Compound; Space group; Case; experimental value; Method; Remark; Result
In3Al4P3As4; R3m, rhombohedral; -; -; PET-OMAD-S (machine-learned potential); -; bulk modulus B0 66 GPa
LaScGa4; P6/mmm, hexagonal; -; -; DFT (PBEsol); -; V/N 20 Å3/atom
c-BN; -; +1.2% uniaxial strain along [001]; unstrained BN (F-43m): highest zone-centre phonon 1054 cm⁻¹; PET-OMAD-S (machine-learned potential); without LO-TO splitting; highest phonon wavenumber at q = 0 (without LO–TO splitting) 1024 1/cm
rhombohedral Ba2BiSbO6; -; -; a = 6.057, c = 14.781 Å (diffraction); hybrid DFT (HSE06); -; "density ρ 7.457 g/cm³; mean distance to the closest neighbouring atom 2.179 Å; lattice parameter along the a axis 6.066 Å; cell parameter along the c axis 14.70 Å; ⟨dNN⟩ (Ba site, 6-fold coordination) 2.873 Å"
Ni2AgZn; Fm-3m, cubic; at 16 GPa; -; hybrid DFT (HSE06); -; calculated bandgap energy 0.0 eV
CaTeO4; P2/c, monoclinic; -; -; GAM; -; "relative permittivity εr (electronic contribution, averaged over directions) 3.662; long-wavelength index of refraction (isotropic average) 1.914"
Sc2MgO4; R3m, rhombohedral; -; -; DFT (PBEsol); without LO-TO splitting; highest phonon wavenumber at q = 0 (without LO–TO splitting) 649 1/cm
La2Mn2O3Te2; I4/mmm, tetragonal; -0.8% biaxial strain in the (100) plane; -; MACE-MPA-0 (machine-learned potential); without LO-TO splitting; highest phonon wavenumber at q = 0 (without LO–TO splitting) 462 1/cm